How well do first-principles methods describe HfPdGa (P-62c)?

Volume: calculated: DFT (r2SCAN) 17.04 Å³/atom; DFT-PBE 17.42 Å³/atom | measured: 16.99 Å³/atom (293 K, diffraction)
Lattice constant c: calculated: DFT (r2SCAN) 6.908 Å | measured: 6.894 Å (293 K, diffraction)
Lattice constant a: calculated: DFT (r2SCAN) 7.16 Å | measured: 7.157 Å (X-ray diffraction)